Formula  Space group  Case  Method  Remark  Result  experiment
GeSiO4  C2221  (110) surface, 10.0 Å film  DFT (PBEsol)  -  average nearest-neighbor distance ⟨d_NN⟩ 1.673 Å; geometric slab thickness excluding atomic radii 6.592 Å; minimum interatomic distance 1.631 Å  -
monoclinic Cd2HfSiO6  Cm  -  GW (G0W0@PBE)  -  calculated energy band gap 3.28 eV  -
1T-PtSSe  -  two-dimensional (2D) nanosheet, 4-layer  PBE+D3(BJ)  doubtful  electron work function 5.58 eV  -
trigonal Cu2InAlSe4  P-3m1  -  DFT (PBE)  -  calculated energy band gap 0.50 eV  -
trigonal Mo4Se5Te3  P3m1  As at the Se position (site 2 of 5), 1 out of 15  PBE+D3(BJ)  -  substitution energy 1.24 eV  -
rhombohedral CuCrS2  R3m  Mn at the Cr position, 1 out of 7  DFT (r2SCAN)  -  net μ_spin per cell 22 μ_B; largest local spin magnetic moment μ_spin 3.887 μ_B  -
trigonal PtS2  P-3m1  two-dimensional (2D) nanosheet, 3-layer  DFT (PBEsol)  -  calculated lowest direct bandgap 1.087 eV  -
monoclinic SbAs7  Pm  neutral As vacancy (site 4 of 7), 64-atom supercell, Sb-rich conditions  r²SCAN+D3(BJ)  doubtful: it includes the strain energy of another functional's geometry  formation enthalpy 1.35 eV  -
monoclinic TiIrO4  P21/c  (010) slab, film 4.6 angstroms in thickness  SevenNet-l3i5 (machine-learned potential)  -  surface energy σ 1.14 J/m2  -
anti-CdI2-type Ta2C  -  (10-10) slab, film 13.4 angstroms in thickness  MACE-MPA-0 (machine-learned potential)  -  surface energy σ 3.20 J/m2  -
monoclinic Zn3S2Se  Cm  +1.2% biaxial epitaxial strain on (11-20), i.e. {110} referred to the cubic parent cell  DFT (LDA)  -  calculated largest spacing between adjacent energy levels near the Fermi level 1.055 eV; calculated energy gap between occupied and unoccupied states 1.055 eV  -
monoclinic KLiMnO2  C2/m  neutral Li vacancy, calculated in a cell of 30 atoms  DFT (r2SCAN)  -  net μ_spin per cell 29 μ_B; largest local spin magnetic moment μ_spin 4.227 μ_B  -
NiCu  C2/m  -  DFT (PBEsol)  -  near-Fermi-level density of states (DOS, window half-width ≈ 0.2 eV) 1.050 states/eV per atom; average v_F 2.426 10⁵ m/s; largest local spin magnetic moment μ_spin 0.207 μ_B  -
Ga2CO  P3m1  (11-20) surface, 9.9 Å film  PBE+D3  doubtful: it includes the strain energy of another functional's geometry  surface energy σ 1.51 J/m2  -
CuPt-type InAlP2  -  Mg at the Al position, 1 out of 7  PBE+D3(BJ)  -  calculated largest spacing between adjacent energy levels near the Fermi level 1.520 eV; calculated energy gap between occupied and unoccupied states 0.000 eV  In0.5Al0.5P (zincblende random alloy, F-43m): smallest direct gap 2.6 eV (film, low-temperature optical absorption)
monoclinic Mo2S3Se  P21/m  two-dimensional (2D) nanosheet, 2-layer  PBE+D3(BJ)  -  E_vac − E_VBM 5.66 eV  -